First-principles data

PBE run on TiPtSi [F-43m] finished: wavenumber of the lowest-lying optical phonon at the Brillouin zone centre (negative if imaginary) = 247.6 1/cm, average high-frequency dielectric constant = 18.27, direction-averaged n(0) = 4.274, optical anisotropy Δn (ne − no) = 0.000
PBEsol run on PdPtSe2Te2 [P3m1, trigonal], +1% axial strain in the [11-20] direction finished: a-axis length = 3.910 angstrom, c = 19.54 angstrom, crystal density = 9.115 g/cc, mean distance to the closest neighbouring atom = 2.597 angstrom, distance from platinum to the closest atom in its first coordination shell = 2.568 angstrom, longest Pt bond length in the first coordination shell = 2.656 angstrom
PBEsol run on InB2N3 [P3m1], -3.6% uniaxial strain along [0001], other dimensions held finished: directionally averaged hole effective mass (harmonic mean) = 0.998 m_0
PBE+D3(BJ) run on Pt3Se2Te4 [C2/m, monoclinic], C2/m ordered phase, 50% dissimilar pairs finished: formation energy from the elements = -0.37 eV per atom
SevenNet-0 (machine-learned potential) run on MgCdAl4O8 [F-43m] finished: wavenumber of the lowest-lying optical phonon at the Brillouin zone centre (negative if imaginary) = 148.8 1/cm
PBE run on PtCo3GeSi3 [Pm], +2.4% biaxial strain in the (001) plane, other dimensions held finished: computed E_gap = 0.00 eV
PBE+D2 run on chromium aluminum tin carbide (Cr4AlSnC2) [P-6m2, hexagonal], (0001) plane strained biaxially by +2.4%, remaining dimensions unchanged finished: magnetization M = 0.38 μB per atom
PET-OMAD-S (machine-learned potential) run on lanthanum gallium selenide (LaGaSe3) [Pm-3m, cubic] finished: bulk elastic modulus = 68 GPa
PBEsol run on indium gallium aluminum arsenide (InGa2AlAs4) [P-4m2, tetragonal], -3.6% axial strain in the [100] direction finished: wavenumber of the lowest-lying optical phonon at the Brillouin zone centre (negative if imaginary) = 47.87 1/cm
PBE+D3(BJ) run on tetragonal BiClO, pressurized to 4 GPa finished: static k value = 30.1
EAM (force field) run on Pd [I4/mmm, tetragonal] (remark: doubtful: it relaxed to a cell whose proportions differ from the given one's by over 8%) finished: atomic volume = 14.7 Å³ per atom [expt.: Pd (Fm-3m): volume = 14.71 Å³/atom (diffraction)]
rev-vdW-DF2 run on Al2Ge2O5 [P-3m1, trigonal], same cell size and shape as Sc2Ge2O5 finished: directionally averaged hole effective mass (harmonic mean) = 1.075 m_0
LDA run on ReS3SeTi [P3m1, trigonal] (remark: doubtful: differences from other cells or methods may come from unequal k-meshes, smearings or other settings) finished: density of states N(E) averaged over approximately EF ± 0.2 eV = 0.835 states/eV per atom, maximum site-projected spin moment = 0.000 Bohr magnetons
optB86b-vdW run on VWGe2Si2 [P4/mmm], +2% biaxial strain in the (001) plane, other dimensions held finished: density of states N(E) averaged over approximately EF ± 0.2 eV = 0.379 states/eV per atom, strain-induced change in total energy = 14.02 meV per atom, average in-plane stress (σxx + σyy)/2 (tensile > 0) = 7.663 GPa
PBE+D3 run on Al4PN3 [P-43m] (remark: doubtful) finished: Hill shear modulus = 81.83 GPa, aggregate Young's modulus Y (VRH) = 207.6 GPa, C11 = 216.9 GPa, C12 = 115.9 GPa, C44 = 113.1 GPa, Poisson's ratio (Hill) = 0.269
PET-OMat-S (machine-learned potential) run on delafossite CuInO2 [R-3m], -1% biaxial strain in the (0001) plane (remark: without LO-TO splitting) finished: maximum zone-center phonon frequency (no LO-TO splitting) = 630 1/cm [expt.: unstrained CuInO2 (3-layer polytype, R-3m): highest zone-centre phonon = 678 cm⁻¹ (powder, Raman)]
PBEsol run on AsGa2P [Cm, monoclinic], +0.8% axial strain in the [001] direction finished: longest Ga bond length in the first coordination shell = 2.455 angstrom, average Poisson strain = -0.215 %
PW91 run on Co-Au-Sn compound Co3Au3Sn2 [P-6m2, hexagonal], biaxial ε∥ = +3%, (0001) plane finished: density of states N(E) averaged over approximately EF ± 0.2 eV = 1.031 states/eV per atom, spin polarisation near the Fermi level = -55.19 %, maximum site-projected spin moment = 1.151 Bohr magnetons
SevenNet-l3i5 (machine-learned potential) run on barium strontium oxide (BaSr2O3) [P-3m1, trigonal], P3m1 ordered phase, 33% dissimilar pairs finished: energy per atom referenced to the P-3m1-ordered phase with 33% unlike pairs = 0.001 meV per atom
PBE run on Nd2VCrO6 [P4/mmm] finished: atomic volume = 11.5 Å³ per atom
GW (G₀W₀@PBE) run on alpha-quartz O2Si [P3_221, trigonal] finished: computed E_gap = 8.70 eV [expt.: band gap = 9.0 eV (quartz, approximate)]
r2SCAN run on yttrium scandium indium nitride (YSc2In2N5) [R-3m, rhombohedral] finished: directionally averaged hole effective mass (harmonic mean) = 0.441 m_0
PBEsol run on In2GaP3 [I-4m2], -3% biaxial strain in the (001) plane, other dimensions held finished: strain-induced change in total energy = 22.92 meV per atom, average in-plane stress (σxx + σyy)/2 (tensile > 0) = -5.465 GPa
PBE run on Ag-Sn compound Ag2Sn3 [P-3m1, trigonal], -2% axial strain in the [11-20] direction finished: atomic volume = 25.2 Å³ per atom
PBE run on tungsten cobalt arsenide (WCoAs) [P4/nmm, tetragonal], same cell size and shape as MnCoAs finished: density of states N(E) averaged over approximately EF ± 0.2 eV = 0.792 states/eV per atom, spin polarisation near the Fermi level = 8.20 %, maximum site-projected spin moment = 0.284 Bohr magnetons
PBE run on AgCrS2 [R3m] finished: C44 = 19.92 GPa, maximum site-projected spin moment = 2.887 Bohr magnetons, Poisson's ratio (Hill) = 0.337, longitudinal acoustic velocity (polycrystalline average) = 4.805 km s⁻¹, polycrystalline transverse sound velocity = 2.382 km s⁻¹, θD from the mean sound velocity = 301.4 K [expt.: ordered moment = 2.66 μB (for Cr, 1.5 K, neutron powder diffraction)]
PBEsol run on Ge3Pb2Si [Cm, monoclinic] finished: atomic volume = 27.7 Å³ per atom
PBEsol run on Mo-W compound MoW5 [Cmmm, orthorhombic] finished: density of states N(E) averaged over approximately EF ± 0.2 eV = 0.496 states/eV per atom
r2SCAN run on CrO9Rb2Si3 [P1, triclinic] finished: magnetization M = 0.13 μB per atom
PBE run on B2C6Mn6Ta7 [P6/m, hexagonal] finished: atomic volume = 11.3 Å³ per atom
PBEsol run on Lu [P63/mmc] finished: atomic volume = 27.5 Å³ per atom [expt.: volume = 29.69 Å³/atom (diffraction)]
PBEsol run on Ge7Si [P-43m, cubic] finished: Hill shear modulus = 49.26 GPa, aggregate Young's modulus Y (VRH) = 120.3 GPa, C11 = 120.8 GPa, C12 = 47.55 GPa, C44 = 60.08 GPa